Calculated properties

NaNbS2 (P-6m2), -1% biaxial strain in the (0001) plane | DFT-PBEsol | atomic volume 17.3 A^3/atom; vs observed: unstrained NaNbS2 (P63/mmc): volume = 17.81 Å³/atom (diffraction)
Ag2Al2S3Te (C2), uniaxially strained by +1.6% along [001] | DFT-HSE06 (remark: doubtful) | hole effective mass mh* harmonically averaged over directions 1.249 m_0
Al4CoNi4Ru2 (P3m1) | DFT-HSE06 (remark: doubtful: it includes the strain energy of another functional's geometry) | formation energy from the elements -0.37 eV per atom
Mg10N4S3Se (P1) | DFT-HSE06 | ρ_calc 2.901 g/cm3 | average nearest-neighbor distance 2.214 angstrom | unit-cell edge length a 6.346 angstrom | lattice constant b 6.439 angstrom | lattice parameter c 7.830 angstrom | average Mg-site bond length (first coordination sphere) 2.392 angstrom
BiCu2Te4Y (P2/m) | DFT-r2SCAN | strong-absorption onset (α = 10 μm⁻¹) 1.856 eV | R(589 nm) 46.31 % | 589 nm refractive index 5.089 | k (589 nm) 0.917 | 193 nm refractive index 1.362 | k (193 nm) 1.847
Ca2F8Ge (C2/m), cell parameters taken from Sr2GeF8 | DFT-HSE06 | theoretical direct band gap 7.450 eV
CsPSr (P4/nmm) | DFT-HSE06 | bulk modulus 21 GPa
As3In4N (P3m1), uniaxially strained by +2% along [0001] | GFN1-xTB (tight binding) | atomic volume 24.9 A^3/atom